Na2HgMoF4 in I4/m (element: Mo) was studied in r2SCAN+U+V, where its mean U by linear response in r2SCAN equals 3.70 eV and its mean V to the ligands by linear response in r2SCAN equals 0.85 eV.
Within DFT (r2SCAN), B4HfNb3 in Pmm2, #25 is found to have a volume of 12 Å³ per atom.
Within DFT (r2SCAN), CrSiTa in Pnma, #62 (no spin) is found to have a shear modulus of 111 GPa and a Young's modulus of 288 GPa.
Within DFT (r2SCAN), AlBe2N4Nb in I-4, #82 is found to have a volume of 10 Å³ per atom.
Within hybrid DFT (HSE06), Ag3Au2In5Se10 in C2, #5 is found to have a calculated least direct gap of 1.01 eV.
Within a constant relaxation time in r2SCAN with spin-orbit coupling, CsSn in P42/nmc, #137 (temperature: 300, doping: 20) is found to have a Seebeck coefficient with 10²⁰ electrons per cm³ at 300 K from the bands alone of -183 μV/K and a Seebeck coefficient with 10²⁰ holes per cm³ at 300 K from the bands alone of 335 μV/K.
Within PBE0, potassium hexafluorotantalate(V) in Fm-3m, #225 is found to have an energy of formation of -3.4 eV per atom.
Within DFT (r2SCAN), YPdAl in Pnma is found to have a volume of 20 Å³ per atom.
UO2(OH)2 in P21/c was studied in r2SCAN+rVV10, where its shear modulus equals 13 GPa and its Young's modulus equals 34 GPa.
Within r2SCAN+rVV10, Cu3TaTe4 in P-43m is found to have a shear modulus of 25 GPa and a Young's modulus of 61 GPa.
Cs2Pb2O3 in I213 was studied in hybrid DFT (HSE06), where its calculated band gap equals 2.5 eV.
Na2PdSe2 in Cmc21, #36 was studied in r2SCAN+rVV10, where its volume equals 22 Å³ per atom.
Within DFT (r2SCAN), BaCdH4 in P21/c, #14 is found to have a density of 4.86 g/cm³ and a cohesive energy of 2.30 eV/atom.
Within DFT (PBE), Nb5Si2B in Ima2 is found to have a volume of 15 Å³ per atom.
vanadous chloride in Fd-3m, #227 was studied in r2SCAN+rVV10, where its volume equals 21 Å³ per atom.
Within hybrid DFT (HSE06), NbO4Tl3 in R3m, #160 is found to have a calculated band gap of 3.1 eV.
Within DFT (PBE), TiFeRu2 in Fm-3m is found to have a largest atomic moment of 3.01 μB, a magnetisation of 0.83 T, a size of the spin polarisation at Fermi level of 68 % and a lead of parallel spins over the best other order of 56 meV per magnetic atom.
Within r2SCAN+U, Co2O5P in Imma, #74 is found to have an energy of formation of -1.8 eV per atom.
Within r2SCAN+U, CoCsFeO4 in P2221, #17 is found to have a density of 3.69 g/cm³ and an energy above competing phases of 106 meV/atom.
BFe6Ge2 in P-62m, #189 was studied in DFT (r2SCAN), where its net moment equals 1.5 μB per atom.
Within DFT (r2SCAN), Li3PdZn2 in P4/mmm, #123 (no spin) is found to have an energy of formation of -0.2 eV per atom.
CaO5ReSi in C2/c, #15 was studied in DFT (r2SCAN), where its energy of formation equals -2.6 eV per atom.
Within hybrid DFT (HSE06), CuNaS in P4/nmm, #129 is found to have a calculated band gap of 1.7 eV.
Within hybrid DFT (HSE06), BiSb2Se2 in C2/m is found to have a calculated band gap of 0.4 eV.
GeMnPd in P4/nmm, #129 was studied in DFT (r2SCAN), where its net moment equals 1.2 μB per atom. Experiment gives GeMnPd (P-62m) a saturation moment per atom of 1.167 μB (powder, 6 K, saturation magnetization).
Within DFT (r2SCAN), KAlF4 in P4/mbm is found to have a density of 3.03 g/cm³, an energy above competing phases of -11 meV/atom and a cohesive energy of 4.97 eV/atom.
Br6Cs2Ta in I4/mmm, #139 was studied in r2SCAN+rVV10, where its energy of formation equals -1.6 eV per atom.
CrLiN2 in I-42d, #122 was studied in DFT (r2SCAN), where its density equals 3.31 g/cm³, its energy above competing phases equals 128 meV/atom, its cohesive energy equals 4.26 eV/atom and its states at Fermi level equals 0.23 per eV per atom.
Within r2SCAN+rVV10, AgAuCl6Cs2 in I4/mcm, #140 is found to have a volume of 30 Å³ per atom. As measured, AgAuCl6Cs2 (Fm-3m) has a volume of 28.53 Å³/atom (diffraction).
La2Ni2O5 in C2/c, #15 was studied in DFT (r2SCAN), where its largest atomic moment equals 1.52 μB, its magnetisation equals 0.00 T and its lead of parallel spins over the best other order equals -39 meV per magnetic atom.
Mg4ZnS5 in R-3m was studied in r2SCAN+rVV10, where its density equals 3.12 g/cm³, its energy above competing phases equals 64 meV/atom and its cohesive energy equals 3.92 eV/atom.
Within HSEsol, Li2BaGeS4 in I-42m is found to have a calculated least direct gap of 3.11 eV, a density of 3.35 g/cm³ and an energy above competing phases of -27 meV/atom. In experiments on Li2BaGeS4 (I-42m), the band gap is 3.66 eV (tetragonal) and the density is 3.303 g/cm³ (tetragonal, X-ray density).